DFT results

crystal; symmetry; case; theory; remark; result; observed
CoSi₂; Pnnm, #58; -; LDA; -; density of states within about 0.2 eV of the Fermi level 0.391 states/eV per atom; -
Mg3ZnPb2S4Se2; P1; -; PBEsol+U; doubtful: the result may have an error that comes from the set-up or the analysis; electron effective mass 1.02 electron masses; -
Na₂AlCoO₄; P2/m, #10; -; MACE-MPA-0 (machine-learned potential); -; bulk modulus 91 GPa; -
TiCo₄Al₃; I4/mmm, #139; -; r2SCAN; -; volume 11.7 Å³ per atom; -
Cd₃Al₂Se₆; R3, #146; in the Zn₃Al₂Se₆ lattice; HSE06; -; theoretical band gap 2.54 eV; -
gray Se; -; shear strain of +3% between the [112̄0] and [0001] directions; HSE06+D3; -; "onset of strong absorption (10 per μm) 2.624 eV; reflectance at 589 nm 24.33 %; refractive index at 589 nm 2.947; extinction coefficient at 589 nm 0.001; refractive index at 193 nm 1.896; extinction coefficient at 193 nm 0.964"; unstrained Se (trigonal, P3121): refractive index = 2.737 (single crystal, at 1150 nm, in the basal plane, 296 K)
O; Cmme, #67; -; DD-RSH-CAM; -; theoretical band gap 1.84 eV; -
InSc₄N₅; I4/m, #87; (001) in-plane biaxial strain of +1.5%, no out-of-plane cell relaxation; PBE0; -; theoretical smallest direct gap 3.274 eV; -
MgHg₅S₂Te₄; P3m1, #156; -; PET-MAD-S 1.6+D3(BJ) (machine-learned potential); -; volume 31.4 Å³ per atom; -
SrCr₂O₅; P2₁/m, #11; -; r2SCAN; -; magnetic moment 0.00 μB per atom; -
LaY2RhPd2Al3; Amm2; +1.5% uniaxial strain along [001]; r2SCAN; -; density of states within about 0.2 eV of the Fermi level 0.650 states/eV per atom; -
Sr2La2CuAgO8; Amm2; -; r2SCAN; -; density of states within about 0.4 eV of the Fermi level 0.226 states/eV per atom; -
Li₂PbCrO₄; I4̄2m, #121; -; AM05+U; -; volume 12.1 Å³ per atom; -
Mo2Ni; I4/mcm; -1.6% biaxial strain in the (001) plane; EAM (force field); -; "energy relative to the unstrained cell 10.77 meV/atom; mean in-plane stress, positive in tension -7.665 GPa"; -
Ba3CdO4; Cmmm; -; MGGAC; -; theoretical band gap 2.39 eV; -
FeB; Pnma, #62; UUDD spin arrangement; PBEsol; -; magnetic moment 0.00 μB per atom; FeB (Pnma): net moment = 0.55 μB/atom (from magnetic isotherms, on a polycrystal)
C₆H₁₄Fe₂N₄O₄Te₂; P1̄, #2; -; rVV10; -; formation energy -0.24 eV per atom; -
h-W₂N₃; -; at p = 3 GPa; optB88-vdW; -; density of states within about 0.2 eV of the Fermi level 0.393 states/eV per atom; -
C₆H₉InF₃NO; P2₁/c, #14; -; LDA; doubtful: it includes the strain energy of another functional's geometry; formation energy -0.73 eV per atom; -
SrCrO₂; P4/mmm, #123; -; optPBE-vdW; -; largest spin moment on one atom 3.051 μB; -
NaMg₂AlSe₄; I4̄2m, #121; -; PBEsol; -; "elastic constant C33 34.93 GPa; elastic constant C44 20.77 GPa; Poisson's ratio (Hill average) 0.366; longitudinal speed of sound in a polycrystal 4.044 km/s; transverse speed of sound in a polycrystal 1.859 km/s; elastic Debye temperature 210.1 K"; -
TaPt4S7Se3; P3m1; +2.25% shear strain between [1-100] and [0001]; HSE06+D3(BJ); -; density of states within about 0.4 eV of the Fermi level 0.118 states/eV per atom; -
MnPtO₄; C2/m, #12; -; vdW-DF2; -; magnetic moment 0.50 μB per atom; -
87R-SiC; R3m; -; r2SCAN; -; volume 10.3 Å³ per atom; volume = 10.35 Å³/atom (diffraction)
Sr₂HfSe₄; P2₁/m, #11; -; PET-OMat-S (machine-learned potential); -; formation energy -1.65 eV per atom; -
Nb4SiC2P; P-6m2; -; PET-OMat-S (machine-learned potential); -; bulk modulus 197 GPa; -
NaLi₂AgI₄; Aem2, #39; -; HSE06; -; formation energy -1.19 eV per atom; -
YPd2Sn2; I4/mmm; -; HSE06; doubtful: it includes the strain energy of another functional's geometry; formation energy -0.82 eV per atom; -
Ca₄Sn₃O₁₀; I4/mmm, #139; -; MS2; doubtful: it includes the strain energy of another functional's geometry; formation energy -2.42 eV per atom; -
La₂MnIr₃P₄; P4̄m2, #115; -; HSE06; -; volume 16.5 Å³ per atom; -
alpha-As₂Te₃; -; -; rev-vdW-DF2; -; hole mass (harmonic mean over directions) 0.132 m_e; hole mass = 0.5 m_e
Cs₂NiBrCl₅; I4mm, #107; ε_biax = -1.2% in the (001) plane; PBEsol; -; "energy relative to the unstrained cell 0.694 meV/atom; mean in-plane stress, positive in tension -0.258 GPa"; -